Simulation summary

## TiMo2NbO8 [Cmm2]
LAK results
N(E) within ~0.4 eV of EF: 0.373 states/eV per atom

## ZrPtS4 [P2/m], -3% biaxial strain in the (100) plane, other dimensions held
GW (G₀W₀@PBE) results
calculated energy gap: 0.93 eV

## HfWO4 [Pc]
PET-OMat-S (machine-learned potential) results
atomic volume: 11.9 Å³ per atom

## Au2NiAg [F-43m], on the lattice of Cu2NiAg
GGA-PBE results
magnetic moment: 0.00 μB/atom

## BiSbBr6, 2D sheet
DFT-LDA results
E_vac − E_VBM: 7.03 eV

## FeSi-type RuSi [P2_13], at 1.5 GPa
GGA-PBEsol results
frequency of the lowest Γ-point optical mode (negative values denote imaginary frequencies): 164.7 cm-1

## Mn2ZnS3 [C2/m], C2/m order
vdW-DF2 results
remark: not the ground state
N(E) within ~0.4 eV of EF: 0.521 states/eV per atom
spin polarisation of the electronic states near the Fermi level: -29.99 %
largest local magnetic moment (spin contribution): 4.237 μB

## Pb3ZrTi2O9 [Cmm2], +2.25% shear strain between [010] and [100]
PBE+U results
remark: doubtful
reciprocal of the direction-averaged inverse hole effective mass: 0.603 mₑ

## Sn2VSe6, sheet, +3% biaxial strain in its plane
r2SCAN meta-GGA results
N(E) within ~0.2 eV of EF: 0.421 states/eV per atom
spin polarisation of the electronic states near the Fermi level: 70.65 %
largest local magnetic moment (spin contribution): 1.339 μB

## Pd2Ni2AuIn5 [Pm], +2% biaxial strain in the (001) plane, other dimensions held
GGA-PBEsol results
remark: doubtful
N(E) within ~0.2 eV of EF: 0.423 states/eV per atom
strain energy per atom: 10.90 meV atom⁻¹

## cubic perovskite BaZrO3, started as P4mm
GGA-PBEsol results
remark: without LO-TO splitting
highest optical phonon frequency at Γ: 502 cm-1
experiment: highest zone-centre phonon = 520 cm⁻¹ (cubic perovskite, ceramic, IR spectroscopy)

## W2MoO9 [P4/mmm]
GGA-PBEsol results
atomic volume: 13.7 Å³ per atom

## MnFe3Ge8 [C222]
GGA-PBEsol results
N(E) within ~0.4 eV of EF: 0.537 states/eV per atom
spin polarisation of the electronic states near the Fermi level: -21.95 %
largest local magnetic moment (spin contribution): 1.237 μB

## siderite (FeCO3), on the lattice of MnCO3
GGA-PBEsol results
magnetic moment: 0.00 μB/atom

## K4Ag2AsBi [Amm2], +1.5% biaxial strain in the (001) plane
GGA-PBEsol results
calculated energy gap: 0.96 eV

## Tl3AsSe3 [R3m]
r2SCAN meta-GGA results
reciprocal of the direction-averaged inverse hole effective mass: 0.445 mₑ

## Sn4SSe3 [Pm]
rev-vdW-DF2 results
unit cell dimension a: 4.446 angstrom
b: 4.151 angstrom
lattice parameter c: 11.58 angstrom
volumetric mass density: 5.778 g/cm3
average nearest-neighbour interatomic distance: 2.741 angstrom
∠(a, c) of the conventional cell: 90.06 degrees

## HfNi2 [Fd-3m], on the lattice of HfZn2
GGA-PBEsol results
remark: without LO-TO splitting
highest optical phonon frequency at Γ: 241 cm-1

## AgSrAs [P42/mmc]
GGA-PBEsol results
C13: 20.08 GPa
C33: 46.40 GPa
C44: 5.32 GPa

## FeNiGeO4 [Pnma]
PBE+U results
largest local magnetic moment (spin contribution): 3.750 μB

## NaSmS2 [P4/mmm], -1.6% biaxial strain in the (001) plane
GGA-PBE results
N(E) within ~0.2 eV of EF: 1.631 states/eV per atom
mean Fermi speed: 0.805 10⁵ m/s
spin polarisation of the electronic states near the Fermi level: 99.38 %
largest local magnetic moment (spin contribution): 5.160 μB
strain energy per atom: 5.440 meV atom⁻¹
mean in-plane stress (negative in compression): -2.243 GPa

## 3R-MoS2 [R3m], at 2 GPa
MACE-MPA-0+D3(BJ) (machine-learned potential) results
frequency of the lowest Γ-point optical mode (negative values denote imaginary frequencies): 300.7 cm-1

## A15 Nb3Al [Pm-3n]
GGA-PBEsol results
formation enthalpy: -0.19 eV atom⁻¹
experiment: formation enthalpy = -77 kJ/mol (powder, 298 K, Knudsen effusion vapour pressure)

## GeF2 [P4_2/mnm]
HSE06@PBE results
calculated energy gap: 4.13 eV